First-principles data

In experiments on AgF2 (Pbca), the volume is 13.80 Å³/atom (diffraction). At the DFT-LDA level, alpha-AgF2 (Pbca) shows a V/N of 13.0 Å³/atom.

At the MACE-MPA-0 (machine-learned potential) level, ordered Zr0.2Ti0.8N (I4/m) (-3% uniaxial strain parallel to [100]) shows a V/N of 10.0 Å³/atom.

According to GGA-PBE, NbSiC2 (P63mc) (pressurized to 6 GPa) has a V/N of 12.0 Å³/atom.

According to PET-OMat-S (machine-learned potential), ordered Na2Si0.5Ge0.5O3 (Cm) (pressurized to 9 GPa) has a V/N of 12.3 Å³/atom.

At the MACE-MPA-0 (machine-learned potential) level, ScTaO4 (C2/m) shows a V/N of 14.0 Å³/atom.

According to Stillinger-Weber (force field), cadmium zinc sulfide (CdZn5S6) (Cm) (under biaxial strain of +0.8% in the (100) plane) has a V/N of 20.8 Å³/atom.

According to GGA-PBE, Sr2HfTiO6 (P4/mmm) (+1.5% biaxial strain in the (110) plane) has a V/N of 13.5 Å³/atom.

According to r²SCAN, SrAlGeH (P3m1) has a V/N of 19.5 Å³/atom.

According to GFN1-xTB (tight binding), molybdenum niobium sulfide (Mo3NbS8) (Pmm2) has a V/N of 17.3 Å³/atom.

According to SevenNet-l3i5 (machine-learned potential), cesium gold oxide (Cs2AuO4) (I4/mmm) has a V/N of 19.6 Å³/atom.

When Ca2TiSiO6 (Fm-3m) is measured, the volume is 10.17 Å³/atom (diffraction). According to GGA-PBE, Ca2TiSiO6 (P4/mmm) (P4/mmm ordered phase, 33% dissimilar pairs) has a V/N of 10.6 Å³/atom.

When unstrained TiO2 (I41/amd) is measured, the volume is 11.17 Å³/atom (diffraction). At the GFN1-xTB (tight binding) level, anatase TiO2 (I41/amd) (-1.5% uniaxial strain parallel to [001]) shows a V/N of 10.1 Å³/atom.

According to DFT-LDA, Cr4OS3Cl4 (Pmm2) has a V/N of 17.8 Å³/atom.

According to CHGNet 0.3.0 (machine-learned potential), Pd4S5F3 (Imm2) (pressurized to 6 GPa) has a V/N of 16.1 Å³/atom.

At the GGA-PBEsol level, titanium vanadium oxide (TiV3O8) (Cmmm) shows a V/N of 9.8 Å³/atom.

When unstrained GaSe (P63/mmc) is measured, the volume is 24.13 Å³/atom (diffraction). At the DFT-LDA level, gamma-GaSe (under biaxial strain of -1% in the (0001) plane) shows a V/N of 23.1 Å³/atom.

According to PET-OMAD-S (machine-learned potential), GaAl2As3 (Imm2) has a V/N of 22.9 Å³/atom.

According to GGA-PBE, ordered Pd2Ge0.5Si0.5 (C2/m) has a V/N of 16.5 Å³/atom.

When AlSb (F-43m) is measured, the volume is 28.86 Å³/atom (diffraction). At the r²SCAN level, wurtzite AlSb (starting prototype: wurtzite) shows a V/N of 29.5 Å³/atom.

As measured, unstrained BP (F-43m) has a volume of 11.68 Å³/atom (diffraction). At the PET-OMat-S+D3(BJ) (machine-learned potential) level, wurtzite BP (under biaxial strain of +1% in the (0001) plane) shows a V/N of 11.7 Å³/atom.

According to PET-OMAD-S (machine-learned potential), the In-Ga-Bi compound InGa2Bi3 (I-4m2) (under biaxial strain of +1% in the (001) plane) has a V/N of 33.9 Å³/atom.

According to GGA-PBE, ordered Hf0.5Zr0.5WP2 (Pmm2) has a V/N of 16.3 Å³/atom.

In the lab, ZrN (Fm-3m) shows a volume of 11.99 Å³/atom (diffraction). According to r²SCAN, rock-salt ZrN (Fm-3m) has a V/N of 12.1 Å³/atom.

According to PET-MAD-S 1.6 (machine-learned potential), ordered CdS0.5Te0.5 (P3m1) (P3m1 ordered phase, 38% dissimilar pairs) has a V/N of 30.0 Å³/atom.

According to SevenNet-l3i5+D3(BJ) (machine-learned potential), potassium niobium chloride (KNbCl6) (F-43m) (under biaxial strain of +2.4% in the (001) plane) has a V/N of 30.3 Å³/atom.

Measurements on SrSnO3 (Pnma) at ambient pressure find a volume of 13.07 Å³/atom (diffraction). At the r²SCAN level, cubic SrSnO3 (Pm-3m) (pressurized to 16 GPa) shows a V/N of 12.4 Å³/atom.

According to GGA-PBEsol, strontium copper iron oxide (Sr3CuFe2O6) (P4/mmm) (under biaxial strain of -0.8% in the (001) plane) has a V/N of 12.7 Å³/atom.

At the DFT-LDA level, indium gallium antimonide (InGa2Sb3) (P3m1) shows a V/N of 29.8 Å³/atom.

According to SevenNet-0 (machine-learned potential), magnesium copper oxide (Mg5Cu2O7) (I4/mmm) has a V/N of 9.6 Å³/atom.

In the lab, CsGa7 (R-3m) shows a volume of 22.97 Å³/atom (diffraction). At the DFT-LDA level, the Cs-Ga compound CsGa7 (R-3m) shows a V/N of 21.9 Å³/atom.

According to GFN1-xTB (tight binding), Ge3Si (P-4m2) (+1.5% uniaxial strain along [100]) has a V/N of 23.9 Å³/atom.

According to GGA-PBE, lutetium bismuth aluminum oxide (LuBiAl2O6) (P4/mmm) has a V/N of 10.4 Å³/atom.